V$_3$Si$_2$O$_8$ (space group #7) was studied in r2SCAN+U, where its largest atom-resolved magnetic moment equals 1.94 μB, its saturation magnetic polarisation J$_s$ equals 0.00 T and its min(E$_{non}$-FM) − E$_{FM}$ equals -93 meV per magnetic atom.
Within DFT-PBEsol, the (131) surface of Sc3SbSe2 (space group C2/c) is found to have a surface energy γ of 0.5 J m-2.
The (1 1 0) facet of AuK$_3$Si$_4$ (space group #59) was studied in RPBE (remark: relaxed again to a volume 9% larger than its try's), where its DFT-RPBE CO adsorption energy equals -0.23 eV.
Within an optimally tuned hybrid (PBE-based), Sr2CdAs2 (space group Cmc21) is found to have a tuned short-range Fock exchange fraction α of 27.1 % and a spread of the WF selected for tuning of 3.54 Å².
NaSbO$_2$ (space group #15) was studied in DFT (r2SCAN), where its density ρ equals 4.75 g/cm³, its E$_{compound}$ − E$_{competing}$ phases equals 13 meV/atom and its cohesive energy per atom equals 3.94 eV per atom.
The (0001) facet of Mn$_4$Sb$_3$Te (space group #187) was studied in DFT (r2SCAN), where its work function equals 4.7 eV.
In$_4$As$_3$Se (space group #221) was studied in r2SCAN+rVV10, where its density ρ equals 6.90 g/cm³, its E$_{compound}$ − E$_{competing}$ phases equals 125 meV/atom, its cohesive energy per atom equals 3.12 eV per atom and its electronic DOS g(E$_F$) equals 0.30 per eV per atom.
Within DFT (r2SCAN), MnPaSi (space group #62) is found to have a largest atom-resolved magnetic moment of 2.99 μB, a saturation magnetic polarisation J$_s$ of 0.00 T, a Fermi-level spin polarization magnitude of 0.00 % and a min(E$_{non}$-FM) − E$_{FM}$ of -4 meV per magnetic atom.
Within PBEsol+U+V (U and V by linear response), SrNiTeO6 (space group P312) (element: Ni) is found to have a maximum atomic moment m$_{max}$ within PBEsol+U+V of 0.00 μB.
BiMg$_2$O$_6$As (space group #63) was studied in r2SCAN+rVV10, where its density ρ equals 5.53 g/cm³, its E$_{compound}$ − E$_{competing}$ phases equals 19 meV/atom and its cohesive energy per atom equals 4.74 eV per atom.
Within DFT (r2SCAN), Ir$_3$GdB$_2$ (space group #191) (remark: the magnetic order is undecided) is found to have a Fermi-level spin polarization magnitude of 14 % and a min(E$_{non}$-FM) − E$_{FM}$ of 2 meV per magnetic atom.
Within r2SCAN+U, CrSbO$_4$ (space group #65) is found to have a volume of 11 Å³ per atom.
Zn$_{32}$CTe$_{24}$Se$_8$ (space group #35) (no spin) was studied in r2SCAN+rVV10, where its volume equals 26 Å³ per atom.
Within DFT (r2SCAN), SnAu$_2$F$_8$ (space group #12) is found to have a largest atom-resolved magnetic moment of 0.51 μB, a saturation magnetic polarisation J$_s$ of 0.00 T and a min(E$_{non}$-FM) − E$_{FM}$ of -58 meV per magnetic atom.
SnCd$_{15}$Se$_{16}$ (space group #229) was studied in B3LYP, where its volume equals 25 Å³ per atom.
Within DFT (r2SCAN), HfWO4 (space group P-1) is found to have a volume of 12 Å³ per atom.
MgCdZn2Se4 (space group I-42m) was studied in hybrid DFT (HSE06), where its calculated bandgap energy equals 2.4 eV.
The (001) surface of TmNi2Ge2 (space group I4/mmm) (no spin) was studied in DFT (r2SCAN), where its surface energy γ equals 1.5 J m-2.
Within DFT (r2SCAN), Ga$_{16}$Co$_{47}$Sb (space group #42) is found to have a density ρ of 8.94 g/cm³, an E$_{compound}$ − E$_{competing}$ phases of 28 meV/atom, a cohesive energy per atom of 4.29 eV per atom and an electronic DOS g(E$_F$) of 0.60 per eV per atom.
In$_{23}$PtSc$_8$ (space group #123) was studied in DFT (r2SCAN), where its E$_f$ equals -0.4 eV per atom.
Within DFT (r2SCAN), Mg$_2$YO$_3$ (space group #71) is found to have a density ρ of 4.56 g/cm³, an E$_{compound}$ − E$_{competing}$ phases of 344 meV/atom, a cohesive energy per atom of 5.43 eV per atom and an electronic DOS g(E$_F$) of 0.12 per eV per atom.
Within DFT (r2SCAN), TaGaO$_4$ (space group #12) is found to have a shear modulus G of 71 GPa and a Young modulus of 191 GPa.
GaLaTe$_2$ (space group #63) was studied in r2SCAN+rVV10, where its shear modulus G equals 23 GPa and its Young modulus equals 60 GPa.
A neutral O vacancy in Ca2Co3O8 (space group C2/m) (O-rich) was studied in DFT (r2SCAN), where its ΔE$_f$ equals 2.2 eV.
AuCs$_2$Br$_5$ (space group #123) was studied in r2SCAN+rVV10, where its E$_f$ equals -1.1 eV per atom.
Within r2SCAN+rVV10, a neutral N-site vacancy in antiperovskite BiCa$_3$N (N-rich) is found to have a ΔE$_f$ of 3.3 eV.
Ga$_{24}$PbSi$_7$C$_8$N$_{24}$ (space group #8) was studied in r2SCANh, where its volume equals 11 Å³ per atom.
ZrPt5Ga (space group P4/mmm) was studied in DFT (r2SCAN), where its bulk modulus B equals 212 GPa.
In$_2$Pd (space group #225) was studied in r2SCAN+rVV10, where its shear modulus G equals 29 GPa and its Young modulus equals 78 GPa.
When Rh3Sc (Pm-3m) is measured, the formation enthalpy is -206.8 kJ/mol (powder, direct synthesis calorimetry). Within r2SCAN+rVV10, Rh$_3$Sc (space group #221) is found to have an E$_f$ of -0.6 eV per atom.
Within r2SCAN+rVV10, ZnSc$_2$S (space group #63) is found to have an elongation ratio of the Wulff shape of 1.01, an equilibrium crystal shape (ECS) flatness of 1.27, an area fraction of the dominant facet family in the Wulff shape of 51 %, an average surface energy γ$_{avg}$ of the Wulff particle of 1.074 J m-2, a ΔE$_f$ (5 nm particle) of -1.091 eV per atom and a Wulff shape sphericity Ψ of 0.85.
A neutral Ga-site vacancy in GaLa$_3$O$_6$ (space group #36) was studied in DFT (r2SCAN), where its change in net magnetic moment per vacancy equals 1 μB.